TiTaMnPt (F-43m)
functional: DFT (r2SCAN)
remark: doubtful: the cells may be in different spin or electronic states, so their differences needn't come from the stated change
near-Fermi-level density of states (DOS, window half-width ≈ 0.2 eV): 1.089 states/eV per atom
Fermi-surface average of vF: 3.133 10⁵ m/s

VPd2 (Immm), -0.8% uniaxial strain along [001]
functional: HSE12s
near-Fermi-level density of states (DOS, window half-width ≈ 0.2 eV): 0.620 states/eV per atom
Fermi-surface average of vF: 5.434 10⁵ m/s
E_strained − E_unstrained: 0.249 meV atom⁻¹
uniaxial stress (tension positive): -0.990 GPa

PtNi (R-3m, #166)
functional: DFT (PBEsol)
near-Fermi-level density of states (DOS, window half-width ≈ 0.2 eV): 1.538 states/eV per atom
Fermi-surface average of vF: 3.051 10⁵ m/s
spin polarisation of the electronic states near the Fermi level: -59.10 %
largest atomic spin magnetic moment: 0.796 μB
measured: Ni0.5Pt0.5 (alloy, Fm-3m): ordered moment 0.28 μB (for Ni, magnetic diffuse neutron scattering)

VCaB4 (P6/mmm, #191)
functional: r2SCAN+rVV10
near-Fermi-level density of states (DOS, window half-width ≈ 0.2 eV): 0.390 states/eV per atom
direction-averaged Drude plasma frequency: 4.150 eV
ħω_p,ab: 4.631 eV
Drude plasma energy ħω_p along the c axis: 2.961 eV
directionally averaged resistivity–mean free path product: 11.99 10⁻¹⁶ Ω m²
ρλ perpendicular to the c-axis: 10.07 10⁻¹⁶ Ω m²